We ran r²SCAN+U on NaVSO<sub>4</sub>F<sub>2</sub> (P2<sub>1</sub>/m, No. 11) and found that its volume is 14 Å³ per atom.
When AlFeGe<sub>2</sub> (P-3m1, No. 164) is calculated with r2SCAN meta-GGA, the volume is 18 Å³ per atom.
We ran r2SCAN meta-GGA on FeBaTe<sub>3</sub> (P1, No. 1) and found that its volume is 35 Å³ per atom.
We ran r²SCAN+U on Tc<sub>3</sub>Ti<sub>5</sub>La<sub>8</sub>O<sub>28</sub> (R-3m, No. 166) and found that its volume is 13 Å³ per atom.
We ran r2SCAN meta-GGA on FeTiGe (P-62m, No. 189) and found that its volume is 14 Å³ per atom.
When SrRu2Te5 (P21/c) is calculated with r2SCAN meta-GGA, the volume is 27 Å³ per atom.
We ran r2SCAN meta-GGA on TiRu2O6 (Cmmm) and found that its volume is 11 Å³ per atom.
We ran HSEsol on Cs2TaNBr4 (P4mm) and found that its volume is 35 Å³ per atom.
When Rh<sub>2</sub>GeS<sub>5</sub> (P-1, No. 2) is calculated with r2SCAN meta-GGA, the volume is 18 Å³ per atom.
When RhAg<sub>2</sub>SiSe<sub>5</sub> (P2<sub>1</sub>, No. 4) is calculated with r²SCAN+rVV10, the volume is 22 Å³ per atom.
We ran r2SCAN meta-GGA on BaRh2SiS6 (P-1) and found that its volume is 22 Å³ per atom.
When Li<sub>8</sub>GeO<sub>3</sub>N<sub>2</sub> (C2, No. 5) is calculated with r2SCAN meta-GGA, the volume is 9 Å³ per atom.
We ran r²SCAN+U on Ti<sub>2</sub>Zn<sub>2</sub>O<sub>5</sub> (P2/m, No. 10) and found that its volume is 12 Å³ per atom.
When InNi<sub>2</sub>La<sub>2</sub> (Pbam, No. 55) is calculated with r2SCAN meta-GGA, the volume is 23 Å³ per atom.
When SbO2 (Pna21) is measured, the volume is 12.90 Å³/atom (diffraction). We ran r2SCAN meta-GGA on SbO2 (P1) (no spin) and found that its volume is 15 Å³ per atom.
We ran r2SCAN meta-GGA on NbIr2Zn (I4/mmm) and found that its volume is 15 Å³ per atom.